formula  symmetry  case  theory  remark  result  measured
chromium niobium oxide CrNbO₄  Cmmm  antiferromagnetic order between adjacent (110) planes  PBE  -  atomic volume 11.0 Å³ per atom  -
silver zinc tin oxide Ag₂ZnSnO₄  P3̄m1  -  PBEsol  -  density ρ 6.959 g/cm³; mean nearest-neighbour distance 2.063 Å; lattice constant a 3.190 Å; unit cell dimension c 12.56 Å; ⟨d⟩ from the Ag site to its 2 NNs 2.104 Å  -
lead aluminum niobium oxide Pb₂AlNbO₆  P4/mmm  -  PBE  doubtful  electron band mass 0.43 mₑ  -
SiC  P3m1  +1% uniaxial strain along [0001]  PBEsol  -  lattice constant a 3.077 Å; unit cell dimension c 12.73 Å; density ρ 3.189 g/cm³; mean nearest-neighbour distance 1.889 Å; min. C–1NN distance 1.888 Å; maximum distance from C to its first-shell neighbors 1.908 Å  unstrained SiC (hexagonal, P63mc): density 3.16 g/cm³
strontium lead hafnium sulfide SrPbHf₂S₆  Amm2  -  PBE  -  calculated Eg^dir 1.059 eV  -
PdPtSn₂ intermetallic  Pmn2₁  -  MACE-MPA-0 (machine-learned potential)  -  heat of formation -0.54 eV per atom  -
ZrSnSe4  -  sheet, on the lattice of ZrSnS4  MACE-MPA-0 (machine-learned potential)  -  lowest zone-center optical phonon frequency (negative if imaginary) 44.68 cm⁻¹  -
ordered MgS₀.₅Se₀.₅  P4̄m2  uniaxial [001] strain of +1.6%, laterally clamped  PBE+D3(BJ)  -  strain energy 1.136 meV/atom; uniaxial stress (+ tensile, − compressive) 1.038 GPa  -
strontium calcium copper oxide SrCaCu₂O₄  P4/mmm  -  PET-OMat-S (machine-learned potential)  -  atomic volume 12.8 Å³ per atom  -
rhombohedral LaAlO₃  -  -  PET-MAD-S 1.6 (machine-learned potential)  -  atomic volume 10.8 Å³ per atom  volume 10.85 Å³/atom (diffraction)
hexagonal NbB₂  -  -  PET-OMAD-S (machine-learned potential)  -  atomic volume 9.1 Å³ per atom  -
CdSnSi₂O₆  C2/c  (001) plane strained biaxially by +1.2%  r2SCAN  -  orientationally averaged effective hole mass (harmonic average) 1.518 mₑ; strain energy 1.764 meV/atom; average in-plane normal stress (+ tensile, − compressive) 2.062 GPa  -